| crystal | space group | system | functional | remark | result | experimental value |
|---|---|---|---|---|---|---|
| Ti | Fm-3m, No. 225 | - | r2SCAN meta-GGA | - | volume 17.4 Å^3/atom | Ti (P63/mmc): volume 17.66 Å³/atom (diffraction) |
| Cs2O12SrV4 | P4/mmm, No. 123 | under 3 GPa pressure | DFT (PBEsol) | - | ΔV/V -4.858 % | - |
| anatase HfO2 | - | -3% (001) biaxial strain | DFT (PBE) | doubtful | strain energy E_s 22.93 meV/atom | - |
| Cs2PtC2 | P-3m1 | +1.5% uniaxial strain along [0001] | SCAN | - | theoretical band gap E_g 1.46 eV | - |
| S2Zr | - | 2D slab, biaxial in-plane strain ε = +1.5% | r2SCAN meta-GGA | - | mean nearest-neighbour (NN) spacing 2.582 Å; vertical height h between the lowest and highest atoms 2.821 Å; min. Zr–1NN distance 2.582 Å; first-shell Zr bond distance (max.) 2.582 Å | - |
| Cs2I6InLi | P4/mmm, No. 123 | - | DFT (PBEsol) | - | formation enthalpy -1.21 eV/atom | - |
| AgCd2InS4 | Pmn2_1, No. 31 | at the lattice parameters of AgCd2GaS4 | HSE06@PBE | - | theoretical band gap E_g 1.91 eV | - |
| InSb | Pmmn | +1% biaxial strain in the (100) plane | MACE-MPA-0 (machine-learned potential) | - | volume 28.6 Å^3/atom | unstrained InSb (F-43m): volume 33.85 Å³/atom (diffraction) |